Simulation summary

Pt2ZnPb2 in P-3m1, on the lattice of Pt2ZnGa2
functional: DFT-PBEsol
density of states within about 0.2 eV of the Fermi level: 0.436 states/eV per atom
elastic constant C11: 332.3 GPa
elastic constant C12: 352.7 GPa
elastic constant C13: 289.2 GPa
elastic constant C33: 552.9 GPa
elastic constant C44: 60.94 GPa

NbWZr2S8 in P3m1, at 1.5 GPa
functional: HSE06+D3(BJ)
volume: 18.7 Å³/atom

ScMn2Al5 in I4/mmm, +0.8% biaxial strain in the (001) plane
functional: DFT-PBEsol
net moment: 0.00 μB/atom

SrCa2Te3 in C2/c
functional: optPBE-vdW
volume: 34.6 Å³/atom

Ca2ZnSb2 in C2/m, +1% biaxial strain in the (010) plane
functional: DFT (r2SCAN)
longest distance from Zn to its first shell of neighbours: 3.129 Å
strain normal to the (010) plane: -0.538 %

C4H7BrINTe2 in Cc, +1% uniaxial strain along [001]
functional: hybrid DFT (HSE06)
lattice constant a: 18.69 Å
lattice constant b: 6.521 Å
lattice constant c: 13.47 Å
density: 2.958 g/cm³
mean distance to the nearest neighbour: 1.471 Å
shortest distance from H to its first shell of neighbours: 1.085 Å

Zr3W2 in I4/mmm
functional: HSE03
computed band gap: 0.00 eV

rokühnite (H4FeO2Cl2), -1.5% uniaxial strain along [001]
functional: vdW-DF-cx
largest spin moment on one atom: 3.518 μB
uniaxial stress, positive in tension: -0.604 GPa

CO2 phase I, at 2 GPa
functional: DFT (LDA)
remark: without LO-TO splitting
top optical phonon: 2425 cm-1
lab value: CO2 (alpha-CO2 (cubic), Pa-3): highest zone-centre phonon 2344 cm⁻¹ (film, 65 K, infrared transmission spectroscopy)

Ti3Re8Al in P3m1, -1.5% biaxial strain in the (0001) plane
functional: DFT-PBEsol
energy relative to the unstrained cell: 9.800 meV/atom
mean in-plane stress, positive in tension: -6.701 GPa

SrNiP6 in C2/m
functional: DFT-PBEsol
energy of formation: -0.38 eV/atom

NaGaTe2 in P-4m2, on the lattice of AgGaTe2
functional: WC
median energy of the optical transitions: 4.131 eV